First-principles data

NbO (#221), +2% biaxial strain parallel to (110) by r²SCAN => computed E_gap 0.00 eV [experiment: unstrained NbO (Pm-3m): band gap 0 eV (a metal, no gap)]
NiSeTe (#31) by GGA-PBEsol => DOS within ~0.2 eV of EF 0.546 states/eV per atom, G_Hill 31.96 GPa, VRH Young's modulus 86.47 GPa, isotropically averaged Drude plasma energy 3.773 eV, (ρλ)_avg over directions 17.02 10⁻¹⁶ Ω m², Hill-averaged Poisson ratio 0.353
rocksalt CaTe (#225) by r²SCAN => volume 32.5 Å³/atom [experiment: volume 31.93 Å³/atom (diffraction)]
AcLaTl2Se2S2 (P2/m) by LAK (remark: doubtful: it includes the strain energy of another functional's geometry) => E_form -1.75 eV atom⁻¹
GaIn3SSe3 (#160), [1-100], [0001] shear strain component = +1.5% by HSE06+D3(BJ) => softest optical mode frequency at q = 0 (negative if unstable) 19.71 cm⁻¹
NiPSn (#216) by GGA-PBEsol => DOS within ~0.2 eV of EF 0.641 states/eV per atom, average Fermi velocity 5.243 10⁵ m/s
LaO6Sr2Ta (#12), constrained to the Ba2LaTaO6 lattice by HSE => average nearest-neighbor distance 2.176 Å, average of the 5 shortest interatomic distances from the Sr site 2.646 Å
Al3As4In3Sb2 (#156) by SCAN => computed E_gap 0.38 eV
AlAs2B (#115), ε_[001] = +0.8%, uniaxial by r²SCAN => unit-cell parameter a 3.652 Å, lattice constant c 5.460 Å, ρ_calc 4.279 g/cm^3, average nearest-neighbor distance 2.225 Å, minimum first-shell distance around B 2.164 Å, distance from boron to the furthest atom in its first coordination sphere 2.164 Å
Co2Ge2Lu (#139), ε_[001] = -3%, uniaxial by PBEsol+DMFT => largest long-lived d-shell local moment in the paramagnetic state 0.230 μB, max. instantaneous d moment 1.398 μB, quasiparticle mass enhancement 1/Z 1.376
Ga3Hg3I3SeTe2 (#157) by HSE06+D3 => unit-cell parameter a 7.055 Å, lattice constant c 9.114 Å, ρ_calc 6.450 g/cm^3, average nearest-neighbor distance 2.651 Å
F6MoSr (#87), +2% strain along [110], no Poisson relaxation by GGA-PBEsol (remark: without LO-TO splitting) => highest-frequency Γ mode without LO–TO splitting 622 cm⁻¹
MgCdSe2 (P-4m2), -2.4% biaxial strain in the (001) plane by HSEsol => computed minimum direct band gap 2.314 eV
Nb5Ta (#65), constrained to the TaMo5 lattice by HSE => DOS within ~0.2 eV of EF 1.055 states/eV per atom
In2La3 (#71), -2.4% biaxial strain parallel to (010) by PET-OMAD-S (machine-learned potential) => volume 29.4 Å³/atom
Bi4O4Se3 (#38), -3.6% biaxial strain parallel to (010) by GGA-PBEsol => strain energy 19.95 meV atom⁻¹, average in-plane normal stress (+ tensile, − compressive) -4.745 GPa